Simulation summary

## ScAlTa2O8(010) surface (Cmmm), t_film = 10.1 Å
r2SCAN+rVV10 results
E_vac − E_VBM: 7.3 eV

## RhAsS (Pca21), Ir substituting for Rh, 1 in 8
PET-OMat-S+D3(BJ) (machine-learned potential) results
ΔE_sub: 0.2 eV

## MgZrO3(0001) surface (R-3), t_film = 9.4 Å
HSE06 results
γ_surf: 1.2 J/m^2

## CaRhCoP2(100) surface (I-4m2), t_film = 7.8 Å
r2SCAN results
density of electronic states g(E) within roughly 0.2 eV on either side of the Fermi level: 0.427 states/eV per atom
largest atomic spin magnetic moment: 0.002 μB

## Ru2CuAl3(010) surface (Cmmm), t_film = 6.2 Å
LDA results
workfunction: 5.0 eV

## ScCo4Zn (F-43m), neutral Zn vacancy, 24-atom cell
r2SCAN+rVV10 results
density of electronic states g(E) within roughly 0.4 eV on either side of the Fermi level: 0.857 states/eV per atom
spin polarization near the Fermi level: -57.40 %
total magnetization of the cell: 23.42 μB
largest atomic spin magnetic moment: 1.812 μB

## Y4PtGa12 (Im-3m), Ge substituting for Ga (9-fold site), 1 in 24
BEEF-vdW results
remark: doubtful
density of electronic states g(E) within roughly 0.4 eV on either side of the Fermi level: 0.302 states/eV per atom

## SrZn3Ga9 (P-1), neutral H(i) defect, pure-element reservoirs, 26-atom supercell
PBEsol results
E_f: 0.3 eV

## Sc2PAs(11-20) surface (P6_3/mmc), t_film = 9.4 Å
MACE-MPA-0 (machine-learned potential) results
γ_surf: 1.3 J/m^2

## CsKMgPb (Ama2), Ba(K) defect, 1 out of 8
PBEsol results
density of electronic states g(E) within roughly 0.4 eV on either side of the Fermi level: 0.278 states/eV per atom

## MgPdF4, (010)-oriented slab, t_film ≈ 13 Å, surface ∥ parent {110}_tet, H replacing the outermost F
PBEsol results
density of electronic states g(E) within roughly 0.2 eV on either side of the Fermi level: 0.656 states/eV per atom

## SrPo(001) surface (Fm-3m), t_film = 13.5 Å
r2SCAN results
calculated energy band gap: 2.2 eV

## KNaLaTaO5 (P4/nmm), Mo(Ta) defect, 1 out of 4
r2SCAN results
total magnetization of the cell: 1 μB

## BaRu4Sb12 (Im-3), Ni(Ru) defect, 1 out of 8
PET-OMat-S (machine-learned potential) results
ΔE_sub: -0.1 eV

## Nb5Mo4(110) surface (I4/mmm), t_film = 6.8 Å
HSE06 results
workfunction: 4.6 eV

## La3Zn2Al, (110)-oriented slab, thickness ~13 Å, Cd replacing the outermost Al atoms
r2SCAN results
density of electronic states g(E) within roughly 0.2 eV on either side of the Fermi level: 0.732 states/eV per atom

## HfSn2S2Se4 (C2/m), sheet, 2 layers
r2SCAN+D3(BJ) results
E_vac − E_VBM: 6.2 eV

## Ti4CoAg (P4/mmm), neutral Ag(Co) defect, pure-element reservoirs, 24-atom supercell
PBEsol results
E_f: 1.5 eV

## Rh2CuAl8(010) surface (C2/m), t_film = 13.6 Å
HSE06 results
remark: doubtful: it includes the strain energy of another functional's geometry
γ_surf: 1.1 J/m^2

## Fe2NiGa (I4/mmm)
PET-OMat-S (machine-learned potential) results
cell volume per atom: 12 A^3/atom
observed: Fe2NiGa (Fm-3m): volume 12.07 Å³/atom (diffraction)

## MnGa2O4 (C2/m), (010) surface, 6.0 Å film
PBEsol results
remark: not the ground state
calculated energy band gap: 0.3 eV

## W2S3Te, Ta substituting for W (next to 5 S and 1 Te) in a sheet, 1 in 12
HSE06 results
remark: doubtful: it includes the strain energy of another functional's geometry
ΔE_sub: -0.6 eV

## KNaLiLaI6 (R3)
PBEsol results
Θ_D (elastic): 104.6 K

## TaVGe (P-62m)
r2SCAN results
density of electronic states g(E) within roughly 0.4 eV on either side of the Fermi level: 0.359 states/eV per atom
spin polarization near the Fermi level: -17.79 %
largest atomic spin magnetic moment: 1.364 μB